Computed values

MACE-MPA-0 (machine-learned potential) predicts that Pt4NiAl3 [P3m1] has an average volume per atom of 14.6 Å³ per atom.
r2SCAN gives SrSnO3 [Imma] an average volume per atom of 13.3 Å³ per atom. Experimentally, SrSnO3 (Pnma) has a volume of 13.13 Å³/atom (diffraction).
PBEsol predicts that BaSr2Ru3O9 [P4/mmm] has an average volume per atom of 12.2 Å³ per atom.
PBE+D3(BJ) gives Sn4S5Se3 [P3m1] (+0.8% biaxial strain in the (0001) plane) an average volume per atom of 23.9 Å³ per atom.
PBE predicts that Zr2NiZnGe2 [Immm] (-0.8% (010) biaxial strain) has an average volume per atom of 16.6 Å³ per atom.
PET-MAD-S 1.6 (machine-learned potential) predicts that HfSiO4 (hafnium silicate) [Cmmm] (-1.2% (001) biaxial strain) has an average volume per atom of 9.9 Å³ per atom. As measured, unstrained HfSiO4 (I41/amd) has a volume of 10.73 Å³/atom (diffraction).
PBE gives Sr2PbTi3O9 [P4/mmm] (at 16 GPa) an average volume per atom of 11.4 Å³ per atom.
PET-OMAD-S (machine-learned potential) gives Ag2ZnSnS4 (silver zinc tin sulfide) [I-42m] (+2.4% (100) biaxial strain) an average volume per atom of 22.5 Å³ per atom.
PBEsol gives NiGe2 [Cmce] (-2% biaxial strain in the (001) plane) an average volume per atom of 14.3 Å³ per atom.
PBEsol gives anti-Ruddlesden–Popper Ca4As2O [I4/mmm] an average volume per atom of 22.1 Å³ per atom.
RPBE+D3 predicts that CuAu-type InGaP2 has an average volume per atom of 23.5 Å³ per atom.
MACE-MPA-0 (machine-learned potential) predicts that TiNbO4 [I-4m2] has an average volume per atom of 12.5 Å³ per atom.